r2SCANh predicts that AlNdGe [I4₁md] has a formation energy of -0.82 eV per atom.
In the lab, LuPO4 (I41/amd) shows a C33 of 382 GPa (Brillouin scattering), a C44 of 84.6 GPa (Brillouin scattering) and a C66 of 21.7 GPa (Brillouin scattering). DFT-HSE06 predicts that zircon-type lutetium phosphate has an elastic constant C33 of 393 GPa, an elastic constant C44 of 83.2 GPa and an elastic constant C66 of 23.4 GPa.
In experiments on Ba2ZnWO6 (Fm-3m), the volume is 13.37 Å³/atom (diffraction). DFT-PBE gives barium zinc tungstate (Ba₂ZnWO₆) [Fm-3m] a volume of 13.8 Å³ per atom.
DFT-HSE06 predicts that palladium iodate (Pd(IO₃)₂) [Pbca] has a calculated least direct gap of 3.21 eV.
DFT-HSE06 gives ZnAl2O4 spinel [Fd-3m] a highest phonon at Γ with LO-TO splitting of 837 cm⁻¹.
PBE0 gives Bi₂Rb [Fd-3m] a volume of 37.2 Å³ per atom.
DFT-r2SCAN predicts that α-MnMoO4 [C2/m] has a cohesive energy of 5.49 eV per atom.
B3LYP predicts that Pb4(BO3)2(SO4) [P21/c] has a formation energy of -1.79 eV per atom.
In experiments on Cd4As2I3 (Pa-3), a = 12.993 Å (single crystal, X-ray diffraction). vdW-DF-cx gives Cd₄As₂I₃ [Pa-3] a lattice constant a of 12.971 Å.
When Te (P3121) is measured, a = 4.45, c = 5.93 Å (α). revTPSS gives trigonal Te [P3121] a lattice constant a of 4.414 Å and a lattice constant c of 6.021 Å.
When Ta (Im-3m) is measured, the volume is 18.06 Å³/atom (diffraction). SCAN predicts that Ta [Im-3m] has a volume of 17.5 Å³ per atom.
Measurements on Ru2USi2 (I4/mmm) find an ordered moment of 0.03 μB (CeCu2Si2 type, for U). revTPSS gives Ru₂USi₂ [I4/mmm] a spin moment of U of 1.83 μB.
When SrF2 (Fm-3m) is measured, the zone-centre TO phonon is 223 cm⁻¹. revTPSS gives cubic strontium fluoride [Fm-3m] a TO phonon at Γ of 208 cm⁻¹.
As measured, K2Se (Fm-3m) has a = 7.675 Å (C1). r2SCAN+D4 predicts that antifluorite K2Se [Fm-3m] has a lattice constant a of 7.657 Å.
In the lab, RuS2 (Pa-3) shows a smallest direct gap of 1.85 eV. r2SCAN+D3 predicts that pyrite-type ruthenium disulfide has a calculated least direct gap of 1.15 eV.
optB86b-vdW gives BiPdLa [F-43m] an elastic constant C33 of 133 GPa, an elastic constant C44 of 28.9 GPa and an elastic constant C66 of 28.9 GPa.
r2SCAN+U, harmonic gives orthorhombic yttrium orthoferrite [Pnma] (remark: without LO-TO splitting) a highest zone-center phonon frequency of 650 cm⁻¹.
r2SCANh predicts that ThBa₃Se₇ [Imm2] has a calculated least direct gap of 1.88 eV.
Measurements on Cs2AgBiCl6 (Fm-3m) find a C11 of 42.8 GPa (single crystal, 293 K, Brillouin light scattering), a C12 of 21.2 GPa (single crystal, 293 K, Brillouin light scattering) and a C44 of 8.6 GPa (give or take 1, at 293 K, by Brillouin light scattering, on a single crystal). DFT-r2SCAN predicts that cesium silver bismuth chloride double perovskite [Fm-3m] has an isotropic Young's modulus of 27.6 GPa, an elastic constant C11 of 45.8 GPa, an elastic constant C12 of 19.0 GPa, an elastic constant C13 of 19.0 GPa, an elastic constant C33 of 45.8 GPa and an elastic constant C44 of 8.7 GPa.
Experimentally, NaSi3BO8 (P-1) has a volume of 11.33 Å³/atom (diffraction). PBE0 predicts that NaSi3BO8 [P-1] has a volume of 11.5 Å³ per atom.
As measured, Pd3Y (Pm-3m) has a volume of 16.74 Å³/atom (diffraction). DFT-PBEsol predicts that L12 Pd₃Y has a volume of 16.7 Å³ per atom.
Experiment gives HgPt (P4/mmm) a volume of 16.88 Å³/atom (diffraction). OFR2 predicts that L10 HgPt has a volume of 17.3 Å³ per atom.
rev-vdW-DF2 gives BST50 (BaSrTi₂O₆) [Fm-3m] a volume of 12.4 Å³ per atom.
r2SCAN+D4 predicts that Sn₂Na₃ClF₆ [R-3c] has a volume of 16.7 Å³ per atom.
HSE06+D3 predicts that ZnEuGeS₄ [Fddd] has a formation energy of -1.13 eV per atom.
In experiments on Li2O (Fm-3m), the C44 is 67 GPa. SCAN gives antifluorite lithium oxide an elastic constant C33 of 225 GPa, an elastic constant C44 of 63.3 GPa and an elastic constant C66 of 63.3 GPa.
PBE+D3 gives indium niobate (InNbO₄) [P2/c] a calculated least direct gap of 3.36 eV.
revPBE+D3 predicts that cadmium orthosilicate (Cd₂SiO₄) [Fddd] has a volume of 12.7 Å³ per atom.
rVV10 predicts that filled skutterudite Fe₄CeP₁₂ has a volume of 14.4 Å³ per atom.
DFT-PBEsol predicts that EuZn2P2 [P-3m1] has a longitudinal speed of sound of 4.73 km/s, a transverse speed of sound of 2.72 km/s and a Debye temperature of 336 K.
DFT-r2SCAN gives In₂BP₃O₁₂ [P6₃/m] a formation energy of -2.29 eV per atom.
Experiment gives KN3 (I4/mcm) an electronic permittivity of 2.3. DFT-r2SCAN predicts that tetragonal potassium azide (geometry optimized at the r²SCAN+rVV10 level) has an electronic permittivity of 2.53.